Simulation summary

When Na₃LiMn₂Br₄Cl₄ [#6] is calculated with r²SCAN, the formation energy is -1.77 eV per atom.

We ran GAM on Mn incorporated on the Nb sublattice (site 1 of 2) in Nb₃Ni₅Sb₅ [#5] (1-in-6 replacement) (remark: doubtful) and found that its substitutional energy is 0.67 eV.

When Y incorporated on the Sn sublattice in 4H-stannic sulfide (1-in-8 replacement) is calculated with HSE06, the calculated largest energy gap near the Fermi level is 1.560 eV and the calculated energy gap between occupied and unoccupied states is 0.000 eV. Measurements on undoped SnS2 (4-layer polytype, P63mc) find a band gap of 2.22 eV (optical absorption).

When Pt incorporated on the vanadium sublattice in tetragonal lanthanum orthovanadate [#141] (25% Pt doping) is calculated with DSH, the calculated largest energy gap near the Fermi level is 3.122 eV, the calculated energy gap between occupied and unoccupied states is 3.122 eV, the total spin magnetic moment of the cell is 1 Bohr magnetons and the maximum spin magnetic moment on a single atom is 0.431 Bohr magnetons. In the lab, undoped LaVO4 (monoclinic monazite, P21/c) shows a band gap of 3.5 eV (powder).

We ran HSE03 on a sheet of monoclinic VTe2 [C2/m] (2 layers) (remark: doubtful) and found that its vacuum work function is 5.06 eV. Experiment gives VTe2 (P-3m1) a work function of 4.7 eV (film, 1 layer, (001) face, 300 K, synchrotron photoemission).

We ran PET-MAD-S 1.6 (machine-learned potential) on a neutral Al monovacancy in TaCu₂Al [#99] (32-atom cell, μ_i = μ_i(pure element)) and found that its ΔE_f is 2.47 eV.

We ran SevenNet-l3i5 (machine-learned potential) on Cs₂ZnCl₅ [#123] and found that its elastic tensor component C44 is 5.29 GPa, its ω_max(Γ) of the simulation cell is 188.0 cm⁻¹, its Poisson's ratio (Hill) is 0.319, its isotropic aggregate V_P is 2.228 km/s, its transverse acoustic velocity v_T in polycrystalline form is 1.148 km/s and its θ_D^el is 116.6 K.

When a neutral F monovacancy in lithium hexafluorotitanate (Li₂TiF₆) [#162] (27-atom cell, μ_i = μ_i(pure element)) is calculated with r²SCAN, the ΔE_f is 5.32 eV.

We ran HSE12s on neutral antisite Cu on the Sc sublattice in YScCu [#129] (24-atom host supercell) and found that its average DOS within approximately ±0.4 eV of the Fermi level is 0.905 states/eV per atom.

We ran vdW-DF-C09 on Sr3CaPt2Pd [R3m] and found that its average DOS within approximately ±0.4 eV of the Fermi level is 0.315 states/eV per atom and its ΔH_mix relative to Ca₄Pt₂Pd (R3̄m) and Sr₄Pt₂Pd (R3̄m) is 17.75 meV per atom.

When the (100) surface of K5H3F2 [C2/m] (11.1 Å film) is calculated with PBEsol, the surface energy σ is 0.42 J/m2.

We ran PBEsol on S substituting for O (next to 1 W) in wolframite-type MgWO4 [P2/c] (1 in 16) and found that its calculated largest energy gap near the Fermi level is 2.284 eV and its calculated energy gap between occupied and unoccupied states is 2.284 eV. In the lab, undoped MgWO4 (wolframite, monoclinic, P2/c) shows a band gap of 4.06 eV.

When Si₂Se [#63] is calculated with HSE06 (remark: doubtful: it includes the strain energy of another functional's geometry), the formation energy is -0.20 eV per atom.

We ran SCAN on a neutral O monovacancy (next to 1 Mn, 1 Sb and 1 Sn) in MnSn₂SbO₈ [#65] (24-atom cell, μ_i = μ_i(pure element)) (remark: doubtful: it includes the strain energy of another functional's geometry) and found that its ΔE_f is 3.68 eV.

When a (100) slab of ScRuNiSi₂ [#119] (film thickness 5.8 Å) is calculated with HSE06, the calculated electronic band gap is 0.00 eV.

We ran LDA on Sb incorporated on the Si sublattice (site 2 of 2) in LuSi₂NbO₈ [#82] (1-in-8 replacement) (remark: doubtful: it includes the strain energy of another functional's geometry) and found that its substitutional energy is 6.17 eV.